First-principles data

HSE06@PBE gives SnSi4Ge5 (I-4) (+2% uniaxial strain along [100], other dimensions held) a computed smallest direct gap of 1.573 eV. Experimentally, CoSb2 (P21/c) has a density of 8.34 g/cm³ (300 K). PBEsol gives orthorhombic cobalt diantimonide a density of 8.550 g/cm³, a mean distance to the nearest neighbour of 2.515 Å, a lattice constant a of 5.548 Å, a lattice constant b of 6.330 Å, a lattice constant c of 3.345 Å and a mean distance from the Co site to its 6 nearest neighbours of 2.521 Å. In experiments on Mn (cubic, I-43m), the bulk modulus is 125 GPa (293 K, adiabatic). PBEsol predicts that manganese (Mn) (Fm3̄m) has a bulk modulus of 311 GPa. LDA gives ZnSn3O4 (P4mm) a computed band gap of 0.78 eV. PBEsol predicts that α-titanium (remark: without LO-TO splitting) has a highest zone-center phonon of 195 cm-1. PET-MAD-S 1.6+D3(BJ) (machine-learned potential) predicts that In7NP6 (Imm2) (+1.2% shear strain between [010] and [001]) has an energy relative to the unstrained cell of 0.575 meV/atom and a shear stress of 0.604 GPa. LAK gives MgCd₃Zn₃Se₇ (R3m) (+4.5% equibiaxial strain in (0001)) an electron effective mass of 0.15 m_e. r2SCAN predicts that a two-dimensional (2D) nanosheet of WSeTe (uniaxial ε = +3% along the shortest lattice translation) has a work function of 4.89 eV. Experimentally, unstrained CeB6 (Pm-3m) has a highest zone-centre phonon of 1271 cm⁻¹ (single crystal, 300 K, Raman scattering). PBE gives CeB6 (Pm-3m) (+1% uniaxial strain along [111], other dimensions held) (remark: without LO-TO splitting) a highest zone-center phonon of 1283 cm-1. SevenNet-l3i5 (machine-learned potential) predicts that PdFe (Pm-3m) (remark: not the ground state) has a volume of 14.5 Å³/atom. LDA gives Fe2CoAl (P4/mmm) a density of states within about 0.2 eV of the Fermi level of 0.982 states/eV per atom, a mean Fermi velocity of 2.309 10⁵ m/s, a spin polarisation near the Fermi level of -56.68 % and a largest spin moment on one atom of 1.874 μB. r2SCAN predicts that boron antimonide (BSb) (Pm3̄m) has a density of states within about 0.2 eV of the Fermi level of 0.455 states/eV per atom and a mean Fermi velocity of 14.35 10⁵ m/s. PBE+D3(BJ) predicts that 1T-platinum diselenide (P3̄m1) (-2% equibiaxial strain in (0001)) (remark: without LO-TO splitting) has a highest zone-center phonon of 221 cm-1. r2SCAN gives aluminum nitride (AlN) (P6̄m2) (remark: doubtful: it includes the strain energy of another functional's geometry) an energy relative to the wurtzite structure of 862.8 meV/atom. Experimentally, unstrained PtNi (disordered, Fm-3m) has a saturation moment per atom of 0.25 μB (disordered, vibrating sample magnetometer). PBE predicts that PtNi (R3̄m) (at the lattice parameters of PtCu) has a magnetic moment of 0.52 μB/atom. PBEsol+U predicts that NiBi₂SnO₆ (R3) has an electron effective mass of 0.76 m_e. HSE06 gives NiAlF5 (C2/m) a computed band gap of 5.96 eV. r2SCAN predicts that Ba₂PbSnO₆ (Fm3̄m) has a bulk modulus of 125 GPa. PBEsol predicts that Ti₂Co₂NiSi₄ (P3m1) ((112̄0) in-plane biaxial strain of +1.5%, no out-of-plane cell relaxation) (remark: doubtful) has an energy relative to the unstrained cell of 6.440 meV/atom. LDA gives Fe₂RuPd₂Ni₃ (Pmm2) a computed band gap of 0.00 eV. optB88-vdW+U gives HgZnSSe (R3m) a computed smallest direct gap of 0.272 eV. r2SCAN predicts that Nb2Ti3W3N8 (P3m1) (+1% biaxial strain in the (0001) plane) has a density of states within about 0.4 eV of the Fermi level of 0.331 states/eV per atom, an energy relative to the unstrained cell of 4.438 meV/atom and a mean in-plane stress, positive in tension of 7.154 GPa. PBE gives GeBi₂S₂Te₂ (Imm2) a formation energy of -0.14 eV/atom. PET-OMAD-S (machine-learned potential) gives a sheet of GaSe (remark: without LO-TO splitting) a highest zone-center phonon of 299 cm-1.